Within r2SCAN, intermetallic Li4Ho3Sn4 [Immm, No. 71] is found to have an energy of formation of -0.67 eV/atom. Within HSE06, In2V2O7 (indium vanadium oxide) [C2/m, No. 12] is found to have a net moment of 0.18 μB/atom. Within r2SCAN, the (121) surface of Sc2In3 [P4/m] is found to have an adsorption energy of H by r2SCAN of -0.77 eV. Sm2Sn2O7 [Fd-3m] was studied in HSE06, where its density equals 7.44 g/cm³ and its energy above competing phases equals -101 meV/atom. Within r²SCAN+rVV10, F56I7PXe8 [I4, No. 79] is found to have a volume of 16.4 Å³/atom. inverse spinel magnesium orthostannate [Imma, No. 74] was studied in r2SCAN, where its bulk modulus equals 147 GPa. Within r2SCAN, the (20-1) face of intermetallic TiV4W [C2/m, No. 12] is found to have a surface energy of 2.58 J/m2. Within r²SCAN+U+rVV10, CuMnVO4 [Cmcm] is found to have a largest atomic moment of 4.18 μB, a magnetisation of 0.00 T and a lead of parallel spins over the best other order of -7 meV per magnetic atom. Within r2SCAN, intermetallic TaCuGa [Cmcm, No. 63] is found to have a density of 12.27 g/cm³, an energy above competing phases of -6 meV/atom, a cohesive energy of 5.15 eV/atom and a states at Fermi level of 0.34 per eV per atom. Within r²SCAN+D4, SbTe2Ti2 [R-3m, No. 166] is found to have a largest atomic moment of 0.46 μB, a magnetisation of 0.00 T, a size of the spin polarisation at Fermi level of 0.00 % and a lead of parallel spins over the best other order of -8 meV per magnetic atom. Within r²SCAN+rVV10, the (121) face of barium hafnium sulfide [Pnma, No. 62] is found to have a surface energy of 0.84 J/m2. Within r²SCAN+rVV10, the (10-11) surface of NbS [P-6m2] is found to have a surface energy of 1.41 J/m2. In the lab, F5OSn2 (C2/m) shows a volume of 14.19 Å³/atom (293 K, diffraction). F5OSn2 [C2/m, No. 12] was studied in r²SCAN+rVV10, where its volume equals 14.0 Å³/atom. The (01-15) face of Hg3In2SSe5 [R3, No. 146] was studied in r²SCAN+rVV10, where its surface energy equals 0.47 J/m2. Gd3Ni2Si2N3 [I4/mmm] was studied in r2SCAN, where its energy of formation equals -1.31 eV/atom. Within r2SCAN, Lu4Pb2C [I4/mmm] is found to have an energy of formation of -0.71 eV/atom. Within RPBE, Ni2ZrGe (nickel zirconium germanide) [Pnma, No. 62] (slab: large) is found to have an adsorption energy of H by RPBE of -0.48 eV, an adsorption energy of S by RPBE of -2.28 eV and an adsorption energy of H less that of S by RPBE of 1.80 eV. BiGaTe (bismuth gallium telluride) [Pnma, No. 62] was studied in a search for surface states (r²SCAN+rVV10) (remark: may differ on a face or cut of like energy), where its theoretical reach of empty surface states into the gap equals 0.00 eV, its theoretical reach of filled surface states into the gap equals 0.00 eV and its theoretical part of the gap that surface states fill equals 0.00 eV. Within HSE06, Ba15GeO48Ti12Zr4 [R3m, No. 160] (ISPIN = 1) is found to have a density of 5.95 g/cm³. GeLi2Te4Tl2 [Ibam, No. 72] was studied in r²SCAN+rVV10, where its volume equals 30.7 Å³/atom. Hf3Zr6O (hafnium zirconium oxide) [Cmc21, No. 36] was studied in r2SCAN, where its energy of formation equals -0.60 eV/atom. TlMgF3 [P63/mmc] was studied in r2SCAN, where its energy of formation equals -3.07 eV/atom. Within LDA, the (11-20) face of C40 niobium disilicide is found to have a surface energy of 2.44 J/m2. HgCd2S3 (mercury cadmium sulfide) [Cc, No. 9] was studied in HSEsol, where its theoretical least direct gap equals 1.42 eV, its theoretical band gap with spin-orbit coupling equals 1.41 eV, its density equals 5.83 g/cm³ and its energy above competing phases equals 3 meV/atom. Bi4Ta2O11 (bismuth tantalum oxide) [P-1, No. 2] was studied in r2SCAN, where its energy of formation equals -2.10 eV/atom. Interstitial As in InS [I4/mmm] was studied in r²SCAN, against HSE06's band edges, where its defect's deepest level, from the nearer band edge equals 0.25 eV. Within the study of doping limits (r²SCAN, against HSE06's band edges), Ca3InN3 [P63/m] is found to have a n-type doping limit below the conduction-band bottom of -0.77 eV and a p-type doping limit above the valence-band top of 0.91 eV. Cd2OS [I-42d] was studied in HSE06, where its theoretical least direct gap equals 1.32 eV. Within the study of doping limits (r²SCAN, against HSE06's band edges), K6Pb2O5 (potassium lead oxide) [P-1, No. 2] is found to have a n-type doping limit below the conduction-band bottom of 0.26 eV. The C interstitial (C_i) in intermetallic Cu3Sn [Pmmn, No. 59] was studied in BEEF-vdW, where its volume that one added C atom takes up equals 17.6 Å³ and its change of the cell's net moment with one C atom added equals 0.00 μB. Within r²SCAN+rVV10, Ag2Se2SnTe [Cmc21, No. 36] is found to have a bulk modulus of 47 GPa. CrSnO2 (chromium tin oxide) [R-3m, No. 166] was studied in r2SCAN, where its density equals 6.35 g/cm³, its energy above competing phases equals 105 meV/atom, its cohesive energy equals 4.88 eV/atom and its states at Fermi level equals 0.09 per eV per atom.